{"formula": "VCo2Ga", "sg": "P4/mmm", "case": "P4/mmm atomic arrangement with 67% mixed pairs", "xc": "GGA-PBEsol", "atomic volume [A^3/atom]": 11.5, "measured": "VCo2Ga (Fm-3m): volume 12.08 Å³/atom (diffraction)"}
{"formula": "SrTiNiAs2", "sg": "I-4m2", "xc": "GGA-PBEsol", "atomic volume [A^3/atom]": 19.6}
{"formula": "ordered Ta0.2Nb0.8N", "sg": "R-3m", "case": "at 3 GPa", "xc": "MACE-MPA-0 (machine-learned potential)", "atomic volume [A^3/atom]": 10.9}
{"formula": "In2BP2As", "sg": "Cm", "xc": "GGA-PBEsol", "atomic volume [A^3/atom]": 20.6}
{"formula": "wurtzite SiGe", "sg": "P63mc", "xc": "MACE-MPA-0 (machine-learned potential)", "atomic volume [A^3/atom]": 21.9}
{"formula": "Ga3BAs4", "sg": "Cm", "xc": "GGA-PBEsol", "atomic volume [A^3/atom]": 20.4}
{"formula": "MgBeZn2Se4", "sg": "I-42m", "xc": "GGA-PBEsol", "atomic volume [A^3/atom]": 21.7}
{"formula": "BaAg2SiO3Se", "sg": "Cmm2", "case": "-2% biaxial strain parallel to (100)", "xc": "PET-MAD-S 1.6 (machine-learned potential)", "atomic volume [A^3/atom]": 17.4}
{"formula": "zinc blende AlP", "sg": "F-43m", "xc": "SCAN", "atomic volume [A^3/atom]": 20.4}
{"formula": "Cu3BS4", "sg": "I-42m", "xc": "GGA-PBEsol", "atomic volume [A^3/atom]": 15.3}
{"formula": "ordered Sn1.5Si1.5Pb", "sg": "P3m1", "case": "at 2 GPa", "xc": "PBEsol+D3", "atomic volume [A^3/atom]": 29.2}
{"formula": "ordered Al0.5In0.5S", "sg": "R3m", "xc": "PET-OMAD-S (machine-learned potential)", "atomic volume [A^3/atom]": 19.6}